DFT results

Bi3 Ca5 O28 Ta5 Ti3 (P1) was studied in r²SCAN, where its mean atomic volume equals 12.8 Å³/atom.
B4 O7 Sr1 (Pmn2_1) was studied in r²SCAN, where its magnetic moment equals 0.00 μ_B/atom.
Hf1 O4 Ti1 (Pca2_1) was studied in HSE06, where its computed direct gap E_g^dir equals 4.63 eV.
Al2 N4 O1 Si1 W1 (P3m1) was studied in r²SCAN+rVV10, where its bulk modulus B_0 equals 163 GPa.
Within r²SCAN, a (010) slab of Mg2 O4 Sn1 (Pbam) is found to have a surface energy γ of 1.14 J m-2.
Al12 Rh1 Y4 (Im-3m) was studied in linear response in r²SCAN, where its EPC constant λ equals 0.22.
Within r²SCAN, F6 Hf1 Zn1 (R-3) is found to have a mean atomic volume of 14.5 Å³/atom.
Within r²SCAN, Gd3Ga5O12 garnet is found to have a mean atomic volume of 11.8 Å³/atom. When it is measured, the volume is 11.87 Å³/atom (diffraction).